crystal; symmetry; system; theory; remark; result; experiment
delafossite CuLaO2; R-3m, #166; -; B3LYP; -; "theoretical widest gap near the Fermi level 4.448 eV; theoretical gap between filled and empty levels 4.448 eV"; -
KCl (potassium chloride); -; (001) facet, 15.6 Å film; HSE06; -; theoretical smallest direct gap 6.247 eV; bulk KCl (rocksalt, Fm-3m): band gap 8.4 eV
NiCdZnSn; P3m1; (11-20) surface, 6.3 Å film; PBEsol; doubtful; density of states within about 0.2 eV of the Fermi level 0.574 states/eV per atom; -
NbTaO5; P21/m, #11; (010) facet, 9.6 Å film; PBE; -; theoretical smallest direct gap 2.081 eV; -
PbSnSi10Ge12; P1, #1; neutral Ge vacancy (V(Ge)) (site 6 of 12), 24-atom cell; r2SCAN; -; "mean outward shift of the defect site's first shell of neighbours -0.481 Å; largest shift of a host atom 1.954 Å"; -
zinc-blende aluminum nitride; -; (110) facet, 9.3 Å film; MS2; -; theoretical smallest direct gap 3.214 eV; AlN (F-43m): smallest direct gap 5.93 eV (film, spectroscopic ellipsometry)
InAl4P3As2; Cm; neutral P vacancy (next to 3 Al and 1 In), 30-atom cell, from the pure elements; revPBE; doubtful: it includes the strain energy of another functional's geometry; formation energy 3.45 eV; -
tetragonal scheelite KO4I; -; Se-on-I substitution (Se(I)), 1 in 4; PBE; -; "lattice constant a 5.834 Å; lattice constant c 13.17 Å"; -
BP (boron phosphide); P63/mmc, #194; free-standing 2D crystal, 1 layer; rSCAN; doubtful: it includes the strain energy of another functional's geometry; formation energy -0.07 eV per atom; -
Ru2PdPtSi4; Pm, #6; Zn-on-Ru substitution (Zn(Ru)) (site 2 of 2), 12.5% Zn; PBE; -; "lattice constant a 5.647 Å; lattice constant b 3.198 Å; lattice constant c 6.378 Å; mean distance from the doped site to its 6 nearest neighbours 2.588 Å; change in volume per atom 0.910 %"; -
Ca4Te3Se; Pm-3m, #221; neutral Se vacancy (V(Se)), 32-atom cell; revPBE; doubtful: a missing or small moment may come from starting with too little spin, or none; "net spin moment of the cell 0.000 μB; largest spin moment on one atom 0.000 μB"; -
Ga4TiHf; I-4m2, #119; neutral Hf vacancy (V(Hf)), 24-atom cell; PBEsol; -; "mean outward shift of the defect site's first shell of neighbours -0.074 Å; largest shift of a host atom 0.158 Å"; -
Pb2MoZrHf2; Immm, #71; (001) facet, 15.1 Å film; r2SCAN+SOC; doubtful: it includes the strain energy of another functional's geometry; surface energy 0.60 J/m²; -
Ni5MnCo6Fe4; Fmmm, #69; -; PET-OMat-S (machine-learned potential); -; bulk modulus 150 GPa; -
PbSnCaSrO6; I-4, #82; -; SevenNet-l3i5 (machine-learned potential); -; highest zone-centre vibration of the computed cell 647.6 cm⁻¹; -
SnHf2SiO8; I-4m2, #119; neutral Sn antisite on the Hf site (Sn(Hf)) (8-fold site), 24-atom cell, from the pure elements; PBEsol; -; formation energy 6.92 eV; -
Nb2VSi6; C222; -; PBEsol; -; formation energy -0.62 eV per atom; -
LiAg2Cd; Fm-3m; (110) surface, 9.1 Å film; PET-OMat-S (machine-learned potential); -; surface energy 0.61 J/m²; -
Ga2SeS; P3m1; Te substituting for S (site 1 of 2), 1 in 8; PET-MAD-S 1.6+D3(BJ) (machine-learned potential); -; substitution energy 0.94 eV; -
PdNiSi; P-62m; Pt substituting for Pd, 16.7% Pt; LDA; -; density of states within about 0.4 eV of the Fermi level 0.231 states/eV per atom; -
wurtzite cadmium selenide; P63mc, #186; (10-10) facet, 7.5 Å film; HSE06; -; theoretical smallest direct gap 2.231 eV; CdSe (P63mc): band gap 1.75 eV (n-type)
CrSbS3 (chromium antimony trisulfide); P3m1, #156; free-standing 2D crystal, 1 layer; rev-vdW-DF2; -; formation energy -0.31 eV per atom; -
Al6Cu2NiCo; P3m1, #156; -; r2SCAN+SOC; -; density of states within about 0.4 eV of the Fermi level 0.222 states/eV per atom; -
Cd3ZnSe4; Cm; (010) surface, 10.5 Å film; rSCAN; -; theoretical smallest direct gap 1.937 eV; -